Simulation summary

PBE gives Nb3Al (Immm) (on the lattice of Mo3Al) a mean density of states in a window of roughly ±0.2 eV centred on EF of 0.992 states/eV per atom and a Fermi velocity averaged over the Fermi surface of 3.445 10⁵ m/s. PBE gives LaPd2Ge2 (I4/mmm) a mean density of states in a window of roughly ±0.2 eV centred on EF of 0.556 states/eV per atom. LDA gives B2 RhAl (Pm-3m) (-1.5% uniaxial strain along [111], other dimensions held) a mean density of states in a window of roughly ±0.2 eV centred on EF of 0.243 states/eV per atom, a Fermi velocity averaged over the Fermi surface of 5.500 10⁵ m/s, an unscreened plasma energy averaged over polarisation directions of 5.009 eV, a ħω_p,ab of 5.012 eV, a ħω_p,c of 5.003 eV and a ρ0λ averaged over transport directions of 16.79 10⁻¹⁶ Ω m². LDA predicts that beta′-TiNi2Al has a mean density of states in a window of roughly ±0.2 eV centred on EF of 0.845 states/eV per atom and a Fermi velocity averaged over the Fermi surface of 3.083 10⁵ m/s. revPBE gives antifluorite dimagnesium stannide (Fm-3m) (at 1 gigapascals) (remark: doubtful) a mean density of states in a window of roughly ±0.2 eV centred on EF of 0.070 states/eV per atom. PBEsol predicts that hcp cadmium metal has a mean density of states in a window of roughly ±0.2 eV centred on EF of 0.280 states/eV per atom. PBEsol gives LaAl6 (Pm-3m) (remark: doubtful: the average over energy may be far from the value at the Fermi level itself, and can even change the other way) a mean density of states in a window of roughly ±0.2 eV centred on EF of 1.008 states/eV per atom. r2SCAN gives IrAl3 (P6_3/mmc) ((0001) in-plane biaxial strain of -4.5%, no out-of-plane cell relaxation) a mean density of states in a window of roughly ±0.2 eV centred on EF of 0.198 states/eV per atom, a strain energy per atom of 102.0 meV/atom and an average of the two in-plane principal stresses (tension taken as positive) of -26.64 GPa. PBE gives A15 Mo3Os a mean density of states in a window of roughly ±0.2 eV centred on EF of 1.012 states/eV per atom. r2SCAN predicts that HfZr3Al2C2 (P3m1) has a mean density of states in a window of roughly ±0.2 eV centred on EF of 0.305 states/eV per atom, a modulus of rigidity (Hill average) of 102.9 GPa, an E_Hill of 245.8 GPa, a C11 of 282.6 GPa, a C12 of 64.74 GPa and a C13 of 66.32 GPa. r2SCAN gives Ru2Ir (P-3m1) a mean density of states in a window of roughly ±0.2 eV centred on EF of 0.903 states/eV per atom and a Fermi velocity averaged over the Fermi surface of 6.198 10⁵ m/s. PW91 gives B20 PtAl (P213) (at 6 GPa) a mean density of states in a window of roughly ±0.2 eV centred on EF of 0.171 states/eV per atom. revTPSS predicts that ω-titanium has a mean density of states in a window of roughly ±0.2 eV centred on EF of 0.888 states/eV per atom, a Fermi velocity averaged over the Fermi surface of 2.241 10⁵ m/s and a ΔE vs. HCP of -10.85 meV/atom. WC gives HfNi2Si2 (I4/mmm) a mean density of states in a window of roughly ±0.2 eV centred on EF of 0.525 states/eV per atom. r2SCAN predicts that YTl (Pm-3m) (using the MgTl cell parameters) has a mean density of states in a window of roughly ±0.2 eV centred on EF of 0.543 states/eV per atom and a Fermi velocity averaged over the Fermi surface of 3.494 10⁵ m/s. r2SCAN predicts that Ta2Si (I4/mcm) has a mean density of states in a window of roughly ±0.2 eV centred on EF of 0.505 states/eV per atom, an unscreened plasma energy averaged over polarisation directions of 3.617 eV, a ħω_p,ab of 3.328 eV, a ħω_p,c of 4.136 eV, a ρ0λ averaged over transport directions of 16.77 10⁻¹⁶ Ω m² and an in-plane ρλ product of 18.12 10⁻¹⁶ Ω m². PBEsol gives VGeSi (I4mm) a mean density of states in a window of roughly ±0.2 eV centred on EF of 0.414 states/eV per atom, a Fermi velocity averaged over the Fermi surface of 4.915 10⁵ m/s, a modulus of rigidity (Hill average) of 127.3 GPa, an E_Hill of 303.6 GPa, a C11 of 250.5 GPa and a C12 of 146.1 GPa. r2SCAN gives AuCuIn (F-43m) (using the AuAgIn cell parameters) a mean density of states in a window of roughly ±0.2 eV centred on EF of 0.410 states/eV per atom, a Fermi velocity averaged over the Fermi surface of 10.61 10⁵ m/s, an unscreened plasma energy averaged over polarisation directions of 7.817 eV and a ρ0λ averaged over transport directions of 9.255 10⁻¹⁶ Ω m². r2SCAN predicts that AgCuAl2 (P-6m2) has a mean density of states in a window of roughly ±0.2 eV centred on EF of 0.227 states/eV per atom and a Fermi velocity averaged over the Fermi surface of 8.916 10⁵ m/s. WC gives L12 scandium trialuminide (Pm-3m) a mean density of states in a window of roughly ±0.2 eV centred on EF of 0.316 states/eV per atom. LAK gives TaMo3 (Cmmm) a mean density of states in a window of roughly ±0.2 eV centred on EF of 0.446 states/eV per atom and a Fermi velocity averaged over the Fermi surface of 6.936 10⁵ m/s. LDA (VWN) gives V3Co (Pm-3n) (on the lattice of V3Ir) a mean density of states in a window of roughly ±0.2 eV centred on EF of 0.903 states/eV per atom and a largest single-site spin moment (m_max) of 0.000 μ_B. LAK gives NbRuNiSi2 (I-4m2) a mean density of states in a window of roughly ±0.2 eV centred on EF of 0.491 states/eV per atom. Measurements on W (Im-3m) find a product of resistivity and mean free path of 10.1 10⁻¹⁶ Ω m² (film, by Fuchs' model, Fuchs-Sondheimer fit of resistivity against thickness). Measurements on unstrained W (Im-3m) find a plasma energy of 7 eV (infrared surface-wave interferometry) and a plasma energy of 6.2 eV (295 K, Drude fit). LDA predicts that alpha-wolfram (-1% (001) biaxial strain) has a mean density of states in a window of roughly ±0.2 eV centred on EF of 0.470 states/eV per atom, a Fermi velocity averaged over the Fermi surface of 8.400 10⁵ m/s, an unscreened plasma energy averaged over polarisation directions of 8.109 eV, a ħω_p,ab of 8.144 eV, a ħω_p,c of 8.038 eV and a ρ0λ averaged over transport directions of 7.404 10⁻¹⁶ Ω m². PBEsol gives B1 scandium monoantimonide a mean density of states in a window of roughly ±0.2 eV centred on EF of 0.185 states/eV per atom, a Fermi velocity averaged over the Fermi surface of 6.922 10⁵ m/s, a modulus of rigidity (Hill average) of 38.20 GPa, an E_Hill of 97.40 GPa, a C11 of 169.6 GPa and a C12 of 23.31 GPa. PBEsol predicts that InTe (Fm-3m) (-3% biaxial strain in the (111) plane) has a mean density of states in a window of roughly ±0.2 eV centred on EF of 0.436 states/eV per atom, a Fermi velocity averaged over the Fermi surface of 10.39 10⁵ m/s, an unscreened plasma energy averaged over polarisation directions of 6.999 eV, a ħω_p,ab of 6.904 eV, a ħω_p,c of 7.186 eV and a ρ0λ averaged over transport directions of 11.36 10⁻¹⁶ Ω m². PBE predicts that YB2 (yttrium diboride) (I4/mmm) has a mean density of states in a window of roughly ±0.2 eV centred on EF of 0.585 states/eV per atom and a Fermi velocity averaged over the Fermi surface of 5.152 10⁵ m/s. r2SCAN predicts that TaW2Nb (F-43m) has a mean density of states in a window of roughly ±0.2 eV centred on EF of 0.688 states/eV per atom, a Fermi velocity averaged over the Fermi surface of 6.900 10⁵ m/s, an unscreened plasma energy averaged over polarisation directions of 7.907 eV and a ρ0λ averaged over transport directions of 6.468 10⁻¹⁶ Ω m². r2SCAN gives SrGe4 (I4/mmm) (remark: doubtful) a mean density of states in a window of roughly ±0.2 eV centred on EF of 0.353 states/eV per atom. vdW-DF-C09 gives A15 V3Ir (Pm-3n) a mean density of states in a window of roughly ±0.2 eV centred on EF of 0.709 states/eV per atom. MS2 predicts that CaPd2P2 (I4/mmm) (using the SrPd2P2 cell parameters) has a mean density of states in a window of roughly ±0.2 eV centred on EF of 0.372 states/eV per atom. rev-vdW-DF2 predicts that ZrGeSb (P4/nmm) has a mean density of states in a window of roughly ±0.2 eV centred on EF of 0.354 states/eV per atom.